formula; space group; system; theory; remark; theoretical minimum direct band gap [eV]; experimental value
ordered Si0.5Ge0.5; Fmmm; under biaxial strain of -1.5% in the (001) plane, other dimensions fixed; r²SCAN+rVV10; doubtful: the gap is so narrow that the bands may be crossed or inverted; 0.311; -
RbY2TlSe4; P-6m2; -; DD-r²SCANH; -; 3.836; -
hexagonal yttria; P-3m1; -; HSE06 hybrid DFT; -; 6.080; Y2O3 (bixbyite, Ia-3): band gap = 5.5 eV
CsRbTeF6; P3; (0001)-plane biaxial strain: +0.5%; DD-RSH-CAM; -; 9.127; -
Tl2SiF6 (thallium hexafluorosilicate); Fm-3m; cell parameters taken from Cs2SiF6; HSE06 hybrid DFT; -; 6.459; -
MgSc2HfN4; P2/m; -; HISS+SOC; -; 1.243; -
cuprite (copper(I) oxide); -; -; LDA (VWN); -; 0.542; band gap = 2.2 eV (cuprite)
ordered Ga0.5Al0.5N; R3m; under biaxial strain of +3.6% in the (0001) plane, other dimensions fixed; optB88-vdW; -; 2.052; -
La3O4Br; P4/mmm; cell parameters taken from Ac3O4Br; r2SCAN meta-GGA; -; 3.592; -
Rb2NaP; P63/mmc; -1.5% biaxial strain in the (0001) plane; rSCAN; -; 0.596; -
Sr3CaSe8; P2; +1.6% uniaxial strain along [001]; LAK; -; 1.195; -
SiCl4 (silicon tetrachloride); I-42m; -; HSE06+D3; -; 7.488; -